Computed values

When AgTa [No. 123] is calculated with HSE12s, the density of states within about 0.2 eV of the Fermi energy is 0.668 states/eV per atom, the mean Fermi speed is 6.569 10⁵ m/s, the arithmetic mean of the Voigt and Reuss shear moduli is 48.15 GPa, the modulus of elasticity (Hill average) is 131.3 GPa, the second-order elastic constant C11 is 267.0 GPa and the second-order elastic constant C12 is 104.1 GPa.
When PtPd3Ni4 [Cm] (no spin) is calculated with r²SCAN, the density of states within about 0.4 eV of the Fermi energy is 1.958 states/eV per atom.
We ran r²SCAN on Ag2Cu2Rh3 [No. 63] and found that its a-axis length is 3.833 angstrom, its cell parameter along the b axis is 27.56 angstrom, its unit cell dimension c is 3.771 angstrom, its volumetric mass density is 10.87 g/cm3 and its ⟨d_NN⟩ is 2.660 angstrom.
When Sc2Ga4AlInO12 [C2] (+2% uniaxial strain along [100]) is calculated with PBEsol, the electron effective mass is 0.33 m_0.
We ran LDA on TaPtS4 [P2/m] and found that its density of states within about 0.2 eV of the Fermi energy is 0.550 states/eV per atom.
We ran HSE06 on Ge2Te3 [No. 162] (+1.5% uniaxial strain along [0001], other dimensions held) and found that its calculated VBM–CBM gap is 0.00 eV.
When GaFe2La [No. 194] (no spin) is calculated with HSE06 (remark: doubtful: it includes the strain energy of another functional's geometry), the energy relative to the ferromagnetically initialized state is 1212 meV per Fe atom.
When γ′-Ni3Al [Pm-3m] (+2% biaxial strain in the (001) plane, other dimensions held) is calculated with AM05, the density of states within about 0.2 eV of the Fermi energy is 0.960 states/eV per atom, the mean Fermi speed is 2.281 10⁵ m/s, the spin polarisation of the electronic states near the Fermi level is -41.26 % and the largest atomic spin magnetic moment is 0.256 μ_B. Experimentally, unstrained Ni3Al (cubic Cu3Au type (L1_2), Pm-3m) has an ordered moment of 0.075 μB (for Ni, magnetisation).